TiGeSi (F222) (-1% (001) biaxial strain) was studied in DFT (PBEsol), where its electronic density of states near the Fermi level (within about 0.2 eV) equals 0.366 states/eV per atom, its E_strained − E_unstrained equals 2.912 meV per atom and its ⟨σ∥⟩ (tension positive) equals -3.061 GPa.
WMoSi2C4 (P3m1) (P3m1 order with 10% unlike pairs) was studied in r2SCAN meta-GGA (remark: doubtful: it includes the strain energy of another functional's geometry), where its formation energy from the elements equals 0.1 eV per atom.
Within r2SCAN meta-GGA, defect chalcopyrite CdGa2Se4 (+3% (001) biaxial strain) is found to have a CBM effective mass of 0.17 mₑ. As measured, unstrained CdGa2Se4 (I-4) has an electron mass of 0.14 m_e (single crystal, 13 K, analysis of measured exciton spectra).
InTe (P6_3/mmc) (under uniaxial strain of -0.8% in the [11-20] direction) was studied in PBE+D3(BJ), where its volume per atom equals 35 Å³ per atom. In experiments on unstrained InTe (Fm-3m), the volume is 29.22 Å³/atom (diffraction).
RbCuTaN2 (P-4m2) was studied in MACE-MPA-0 (machine-learned potential), where its G_Hill equals 16.26 GPa, its Hill-averaged Young's modulus equals 44.13 GPa, its elastic tensor component C11 equals 115.8 GPa, its elastic tensor component C12 equals 83.95 GPa, its elastic tensor component C13 equals 18.54 GPa and its elastic tensor component C33 equals 56.17 GPa.
Within r2SCAN meta-GGA, Na2SrCdSb2 (Pmc21) is found to have a CBM effective mass of 0.10 mₑ.
Within DFT (PBEsol), Sc3Ga2AlN6 (Cm) is found to have a mean bond length between the Sc site and its 4 nearest neighbours of 2.081 Å.
CuFeP (P-62m) was studied in WC, where its magnetization M equals 0.6 μ_B/atom.
Within r²SCAN0, cubic perovskite CsCaF3 (Pm-3m) is found to have a calculated energy gap of 10.6 eV.
CrMoN2 (Cm) was studied in DFT (PBEsol) (remark: doubtful: the cells may differ in a second way, such as a distortion that only some of them made, so their differences needn't come from the stated change), where its mean distance to the closest neighbouring atom equals 2.038 Å, its shortest Mo–neighbor distance in the first coordination shell equals 2.035 Å and its longest Mo bond length in the first coordination shell equals 2.186 Å.
ZnCd2Hg3S3Te3 (Cm) (-0.5% (001) biaxial strain) was studied in r2SCAN meta-GGA, where its longest Te bond length in the first coordination shell equals 2.827 Å and its out-of-plane strain ε⊥ for the (001) orientation equals 0.402 %.
Within DFT (PBE), Ca2SnTiO6 (Amm2) is found to have a formation energy from the elements of -2.6 eV per atom.